| formula | space group | system | method | atomic volume [A^3/atom] | expt. |
|---|---|---|---|---|---|
| cubic Co3GaC | Pm-3m | - | DFT-HSE06 | 10 | - |
| cubic NbCo4Al | F-43m | - | DFT (LDA) | 12 | - |
| orthorhombic La2Pt3Hg3 | Amm2 | - | DFT-r2SCAN | 23 | - |
| A7 P | R-3m | - | r2SCAN+rVV10 | 16 | P (Cmce): volume 19.03 Å³/atom (293 K, diffraction) |
| tetragonal InAlSe2 | I-42d | - | DFT-r2SCAN | 28 | - |
| tetragonal Ca2LaInSi | I4mm | (001) plane strained biaxially by -0.5% | DFT-r2SCAN | 29 | - |
| tetragonal Sc3Ag2In | P4/mmm | - | PET-OMat-S (machine-learned potential) | 21 | - |
| WMoS6 | P3m1 | - | PET-OMAD-S (machine-learned potential) | 26 | - |
| tetragonal In3PAs2 | I-4m2 | - | DFT-PBEsol | 27 | - |
| monoclinic TaWMo3 | Cm | (001) plane strained biaxially by -2.4% | DFT-PBEsol | 15 | - |
| rhombohedral Ga5Al3As8 | R3m | - | PET-MAD-S 1.6 (machine-learned potential) | 23 | - |
| tetragonal Nb2MoPt | P4/mmm | - | GAM | 17 | - |